First-principles data

When the (001) surface of GdN [Fm-3m] (10.0 Å film) is calculated with SevenNet-l3i5 (machine-learned potential), the surface energy is 0.79 J/m². When the (110) surface of rock-salt LaSe [Fm-3m] (12.7 Å film) is calculated with DFT (LDA), the work function is 2.68 eV. When the CsO3Cl(100) surface [Pmn21] (16.4 Å film) is calculated with DFT (r2SCAN) (remark: doubtful: it includes the strain energy of another functional's geometry), the surface energy is 0.18 J/m². We ran DFT (LDA) on an Au-for-Pd substitution in NiPdSi2 [P21/m] (1 in 8) (remark: doubtful: it includes the strain energy of another functional's geometry) and found that its substitution energy is 1.41 eV. We ran PBE0@PBE on layered hexagonal AlN and found that its calculated smallest direct gap is 5.414 eV. Measurements on AlN (F-43m) find a smallest direct gap of 5.93 eV (film, spectroscopic ellipsometry). We ran DFT-PBEsol on the CaPbH4(100) surface [Pmn21] (5.4 Å film) and found that its distance between the film's outermost nuclei is 4.345 Å and its shortest distance between two atoms is 1.983 Å. When Al2AsSb [Pmm2] is calculated with DFT-PBEsol, the mean electron effective mass is 0.22 electron masses. We ran DFT-PBEsol on the NbNO(100) surface [I41md] (3.9 Å film) and found that its electron affinity is 5.00 eV.